DFT results

crystal, space group, case, functional, remark, result, experimental value
orthorhombic SrCoNi4As3, Cmcm, -, DFT (PBE), -, largest spin moment on one atom 0.000 μB, -
fluorite PrO2, -, P = 8 GPa, HSE03, -, largest spin moment on one atom 1.236 μB, "PrO2 (Fm-3m) at ambient pressure: ordered moment 0.6 μB (for Pr, low temperature, approximate value)"
orthorhombic Ni2InCrO5, Cmcm, -, PBE+U, -, largest spin moment on one atom 3.090 μB, -
MgNiO2, R-3m, -, DFT (PBEsol), -, largest spin moment on one atom 1.511 μB, -
orthorhombic Cd2MnSeTe2, Imm2, -, DFT-LDA, -, largest spin moment on one atom 4.681 μB, -
CdCl2-type NiCl2, -, -, LDA+U, -, largest spin moment on one atom 1.555 μB, "ordered moment 2.11 μB (CdCl2 type, for Ni)"
tetragonal LaMn4C4, P42/n, -, DFT (PBE), -, largest spin moment on one atom 0.230 μB, -
orthorhombic Co2PtO4, Imma, -, DFT (r2SCAN), not the ground state, largest spin moment on one atom 2.574 μB, -
rock-salt EuO, -, +0.5% uniaxial strain parallel to [111], PBE+U, -, largest spin moment on one atom 6.847 μB, "unstrained EuO (rock salt, Fm-3m): ordered moment 6.9 μB (for Eu)"
Co2WMoO8, P2, -, PBEsol+U, -, largest spin moment on one atom 2.698 μB, -
Ca2TiMnO6, P4/mmm, -, RPBE, not the ground state, largest spin moment on one atom 2.710 μB, -
monoclinic Ti3VO8, Cm, (001) plane strained biaxially by +1%, hybrid DFT (HSE06), -, largest spin moment on one atom 0.764 μB, -
NaEuGa6, P4/mmm, -, r2SCAN+D3(BJ), -, largest spin moment on one atom 6.408 μB, -
BiMn2SbO6, R3, spins alternating (0001) planes, DFT (PBEsol), -, largest spin moment on one atom 4.068 μB, -
tetragonal Hf4Ni3As6P2, P-4m2, -, DFT (PBE), -, largest spin moment on one atom 0.000 μB, -
monoclinic SrAgMnF6, C2/c, -, PBE+U, -, largest spin moment on one atom 3.850 μB, -
monoclinic NiN6H12O4, C2/m, +2.4% uniaxial strain parallel to [010], r2SCAN+rVV10, -, "largest spin moment on one atom 1.572 μB; energy relative to the unstrained cell 0.219 meV/atom; uniaxial stress, positive in tension 0.717 GPa", -
monoclinic HfTi2VO8, Pm, "+2.4% strain along [100], no Poisson relaxation", r2SCAN+D3(BJ)-ATM, -, largest spin moment on one atom 0.787 μB, -
VMoO5, -, "ultrathin sheet, uniaxial strain ε_yy = +2%, y in-plane and ⊥ shortest lattice vector", DFT (PBEsol), doubtful, largest spin moment on one atom 0.344 μB, -
CrCl3, -, ultrathin sheet, SCAN, -, largest spin moment on one atom 2.711 μB, -
WTi3O8, C222, +1.5% biaxial strain in the (010) plane, DFT (PBEsol), -, "largest spin moment on one atom 0.259 μB; energy relative to the unstrained cell 4.260 meV/atom; mean in-plane stress, positive in tension 4.136 GPa", -
orthorhombic CdCrO2, Cmmm, -, DFT (PBE), doubtful, largest spin moment on one atom 2.763 μB, -
Cd2MnO4, Fmmm, -, DFT (r2SCAN), -, largest spin moment on one atom 2.690 μB, -
rhombohedral Ba2LaRuO6, R-3, P = 1.5 GPa, DFT (PBE), -, largest spin moment on one atom 1.984 μB, "Ba2LaRuO6 (P-1) at ambient pressure: ordered moment 1.96 μB (powder, for Ru, neutron diffraction)"